DFT results

| Crystal | Space group | System | Theory | Remark | Result | observed |
|---|---|---|---|---|---|---|
| trigonal CaMg2Se3 | P-3m1 | - | WC | - | calculated band gap 2.28 eV | - |
| hexagonal CsNaY2Se4 | P-6m2 | - | PET-OMAD-S (machine-learned potential) | - | softest optical mode frequency at q = 0 (negative if unstable) 31.90 cm^-1; mean phonon thermal conductivity κph at a temperature of 300 K 2.049 W/m·K; phonon thermal conductivity perpendicular to the c-axis at room temperature 2.819 W/m·K; c-axis lattice thermal conductivity at room temperature 0.507 W/m·K; mean phonon thermal conductivity κph at room temperature, excluding phonon-isotope scattering 2.061 W/m·K | - |
| orthorhombic Cd4HgTe5 | Imm2 | - | vdW-DF3-opt2 | - | calculated minimum direct band gap 0.192 eV | Cd4HgTe5 (alloy, F-43m): band gap 1.05 eV (300 K, optical transmission) |
| CuInSTe | I212121 | - | HSE06 hybrid DFT | - | calculated minimum direct band gap 0.795 eV | - |
| triclinic Hg2SnGeAs3P | P1 | - | r2SCAN meta-GGA | - | maximum zone-centre vibrational frequency of the computational cell 336.7 cm^-1; E_mix (ref. Hg2SnGeP4 and Hg2SnGeAs4, both I-4) 1.888 meV atom⁻¹ | - |
| LaScNi2Sn2 | P-3m1 | +2.25% shear strain between [11-20] and [0001] | DFT (PBEsol) | - | softest optical mode frequency at q = 0 (negative if unstable) 89.10 cm^-1 | - |
| In2Si2S3O3 | P1 | -2% uniaxial strain along [001] | DFT (PBEsol) | without LO-TO splitting | highest Γ-point phonon frequency 858 cm^-1 | - |
| tetragonal MgAg2SnTe4 | I-4 | under uniaxial strain of +1.2% in the [100] direction | r2SCAN meta-GGA | - | softest optical mode frequency at q = 0 (negative if unstable) 27.89 cm^-1 | - |
| tetragonal RbKTe | P4/nmm | - | PBEsol+D3 | without LO-TO splitting | highest Γ-point phonon frequency 143 cm^-1 | - |
| rhombohedral Nb3Ru2Mo2 | R-3m | - | PET-OMAD-S (machine-learned potential) | - | softest optical mode frequency at q = 0 (negative if unstable) 117.3 cm^-1 | - |
| tetragonal HfCuAl5 | P4/mmm | - | DFT (PBEsol) | - | incompressibility 105 GPa | - |
| Cd3ZnTe4 | R3m | - | DFT-LDA | - | electron band mass 0.05 m0 | - |
| Ca3SnGe2Te6 | P1 | - | r2SCAN meta-GGA | doubtful | electron band mass 0.20 m0 | - |
| CdSn2IBr5 | Cm | - | HSE06 hybrid DFT | doubtful: it includes the strain energy of another functional's geometry | ΔHf -0.85 eV atom⁻¹ | - |
| rhombohedral Be2CdZn2S5 | R3m | - | r2SCAN meta-GGA | - | total (electronic + ionic) dielectric constant 8.6 | - |
| tetragonal PdIn3Zn4 | P4/mmm | - | DFT-LDA | - | density of states within about 0.2 eV of the Fermi energy 0.323 states/eV per atom | - |
| Au2GeSe3 | Cc | - | r2SCAN meta-GGA | - | density 7.528 g cm⁻³; mean distance to the closest neighbouring atom 2.405 Å; a 7.003 Å; lattice constant b 13.10 Å; unit-cell parameter c 6.796 Å; conventional unit cell angle β 95.40 ° | - |
| LiTiIrSn | F-43m | - | r2SCAN meta-GGA | - | ΔHf -0.76 eV atom⁻¹ | - |
| Ag4SrAs2 | R-3m | - | MN15-L | - | density of states within about 0.2 eV of the Fermi energy 0.103 states/eV per atom | - |
| monoclinic AlIn3P3Sb | Pm | under uniaxial strain of -2.4% in the [100] direction | DFT-LDA | - | mean atomic volume 25.3 Å3/atom | - |
| trigonal BiOF | P3m1 | - | SevenNet-l3i5+D3(BJ) (machine-learned potential) | - | mean atomic volume 17.4 Å3/atom | BiOF (P4/nmm): volume 14.57 Å³/atom (diffraction) |
| CaCuSb | P63/mmc | on the lattice of CaCuAs | HISS | - | softest optical mode frequency at q = 0 (negative if unstable) 26.27 cm^-1 | - |
| MgGa2SnN4 | I-42m | - | LAK | - | calculated minimum direct band gap 2.018 eV | - |
| orthorhombic HgZnS2 | Pmc2_1 | - | r2SCAN meta-GGA | - | ΔHf -0.60 eV atom⁻¹ | - |
| rhombohedral CsLi2As | R-3m | - | PBEsol+D3(BJ) | - | softest optical mode frequency at q = 0 (negative if unstable) 41.95 cm^-1 | - |
| rhombohedral CsWBr6 | R-3m | +4.5% (0001) biaxial strain | DFT (PBEsol) | - | density of states within about 0.2 eV of the Fermi energy 1.343 states/eV per atom; E(ε) − E(0) 6.859 meV atom⁻¹; mean in-plane normal stress in the tension-positive convention 0.542 GPa | - |
| rhombohedral AuBiS2 | R-3m | (0001) plane strained biaxially by +1.5%, remaining dimensions unchanged | DSH | - | calculated minimum direct band gap 2.544 eV | - |
| cubic HfPdNiGa | F-43m | - | HSE06 hybrid DFT | - | calculated band gap 0.00 eV | - |
| tetragonal HfTiZnIn | P4mm | -1.2% (001) biaxial strain | PET-OMAD-S (machine-learned potential) | - | E(ε) − E(0) 2.057 meV atom⁻¹; mean in-plane normal stress in the tension-positive convention -1.553 GPa | - |
| tetragonal Al2ZnGeN4 | I-4 | - | DFT-LDA | - | mean atomic volume 10.5 Å3/atom | - |
| ScPtPd2 | P4/mmm | - | r2SCAN+SOC | - | ΔHf -0.96 eV atom⁻¹ | - |
| orthorhombic CsRb3Pt2H4 | Amm2 | - | DFT (PBEsol) | doubtful | one-third of the trace of the high-frequency dielectric tensor 5.104; isotropically averaged refractive index n(λ → ∞) 2.259 | - |